First-principles data

crystal & theory & K_0 [GPa] & observed \\
\hline
monoclinic FeGe & r2SCAN & 110 & FeGe (cubic B20, P213): bulk modulus = 147 GPa (82 K, high-pressure synchrotron powder diffraction) \\